Computed values

According to PBEsol, KAlTe2 (space group I4/mcm) (+2% (001) biaxial strain) (remark: without LO-TO splitting) has a highest-frequency Γ mode without LO–TO splitting of 336 cm^-1.

At the PET-OMAD-S (machine-learned potential) level, ScAlN2 (space group P-3m1) (remark: without LO-TO splitting) shows a highest-frequency Γ mode without LO–TO splitting of 738 cm^-1.

At the PET-OMat-S (machine-learned potential) level, InAl7 (space group P4/mmm) (remark: without LO-TO splitting) shows a highest-frequency Γ mode without LO–TO splitting of 288 cm^-1.

At the PBEsol level, ZnSe (+2% axial strain in the [111] direction) (remark: without LO-TO splitting) shows a highest-frequency Γ mode without LO–TO splitting of 208 cm^-1. When unstrained ZnSe (zinc blende, F-43m) is measured, the highest zone-centre phonon is 205 cm⁻¹ (powder, 300 K, Raman scattering).

According to rigid-ion Morse (force field), ZrSnO4 (space group Cmmm) (remark: without LO-TO splitting) has a highest-frequency Γ mode without LO–TO splitting of 895 cm^-1.

According to PET-OMat-S (machine-learned potential), TaFe2Al (space group Fm-3m) (keeping the CrFe2Al lattice) (remark: without LO-TO splitting) has a highest-frequency Γ mode without LO–TO splitting of 414 cm^-1.

At the LDA level, 2H-CuGaO2 (space group P63/mmc) (remark: without LO-TO splitting) shows a highest-frequency Γ mode without LO–TO splitting of 790 cm^-1. Measurements on CuGaO2 (rhombohedral delafossite, R-3m) find a highest zone-centre phonon of 729 cm⁻¹ (Raman spectroscopy).

According to r2SCAN, tetragonal PbTiO3 (remark: without LO-TO splitting) has a highest-frequency Γ mode without LO–TO splitting of 742 cm^-1. Measurements on it find a highest zone-centre phonon of 794 cm⁻¹ (tetragonal, single crystal, A1(LO3) mode, Raman).